Computed values

PET-OMat-S (machine-learned potential) run on Ru4Pb3Si (R3, No. 146) finished: K0 = 113 GPa
PET-OMat-S (machine-learned potential) run on Ge2Si3 (C2/m) finished: volume = 21.6 Å3/atom
DFT-PBE run on In2Ga3AlN6 (P3m1, No. 156), -1.6% equibiaxial strain in (11-20) finished: electron band mass = 0.11 m0
PBE+D3(BJ) run on Ga2S3 (R-3c, No. 167), with the lattice vectors of In2S3 (remark: doubtful) finished: DOS within ~0.2 eV of EF = 0.033 states/eV per atom
PET-MAD-S 1.6 (machine-learned potential) run on Y2PF3 (Cmmm, No. 65), pressurized to 2 GPa finished: lowest q = 0 optical phonon frequency ν_opt (minus sign if imaginary) = -37.94 cm⁻¹
DFT-PBEsol run on hexagonal Gd2O3 finished: c44 = 78.38 GPa, maximum local spin moment = 6.759 μ_B
PET-OMat-S (machine-learned potential) run on AuAg2Sn3 (Cmmm, No. 65) (remark: without LO-TO splitting) finished: highest phonon wavenumber at q = 0 (without LO–TO splitting) = 108 cm⁻¹
PET-OMat-S (machine-learned potential) run on NbMoN2 (P3m1, No. 156) finished: K0 = 317 GPa
DFT-r2SCAN run on Mn3Fe3Sn2 (P-6m2, No. 187), -3% equibiaxial strain in (0001) finished: DOS within ~0.2 eV of EF = 0.716 states/eV per atom, electron spin polarization in an energy window around EF = -41.94 %, maximum local spin moment = 2.803 μ_B
DFT (LDA) run on ordered Ba0.5Sr0.5TiO3 (P4mm, No. 99) (remark: doubtful: it includes the strain energy of another functional's geometry) finished: formation enthalpy = -3.54 eV per atom
DFT-PBE run on Rb3NiSb4 (Cmcm, No. 63) finished: net spin moment = 0.00 Bohr magnetons per atom
DFT-PBE run on ordered In0.5Ga0.5N (P3m1, No. 156) (remark: doubtful: the gap is so narrow that the bands may be crossed or inverted) finished: calculated smallest direct gap = 0.067 eV [lab value: In0.5Ga0.5N (alloy, wurtzite, P63mc): band gap = 1.75 eV (film, 295 K, optical absorption)]